{"formula": "Ba3(AsO4)2", "sg": "R-3m", "xc": "r2SCAN+rVV10", "B0 [GPa]": 84}
{"formula": "CrTlAsO6", "sg": "C2", "xc": "r2SCAN+U", "B0 [GPa]": 162}
{"formula": "Co8Hf3Sc", "sg": "R3m", "xc": "DFT-r2SCAN", "B0 [GPa]": 171}
{"formula": "La2GeTe4", "sg": "C2/m", "xc": "r2SCAN+rVV10", "B0 [GPa]": 36}
{"formula": "CrScAsO6", "sg": "Cc", "xc": "r2SCAN+U", "B0 [GPa]": 190}
{"formula": "Mn2TaB4", "sg": "Immm", "xc": "DFT-r2SCAN", "B0 [GPa]": 262}
{"formula": "Cr3RbS5", "sg": "C2/m", "xc": "DFT-r2SCAN", "B0 [GPa]": 59}
{"formula": "alpha-gallium oxide", "xc": "r2SCAN+rVV10", "B0 [GPa]": 240, "measured": "bulk modulus = 220 GPa (powder, synchrotron X-ray diffraction in a diamond-anvil cell)"}
{"formula": "cubic hafnium(IV) nitride", "xc": "DFT-r2SCAN", "B0 [GPa]": 216, "measured": "bulk modulus = 227 GPa (powder, compression measurements)"}
{"formula": "GaMo5C2", "sg": "Immm", "xc": "DFT-r2SCAN", "B0 [GPa]": 265}
{"formula": "TiSc2O5", "sg": "Cmc21", "xc": "r2SCAN+U+rVV10", "B0 [GPa]": 177}
{"formula": "ZnMoTi2", "sg": "P4/mmm", "xc": "r2SCAN+rVV10", "B0 [GPa]": 143}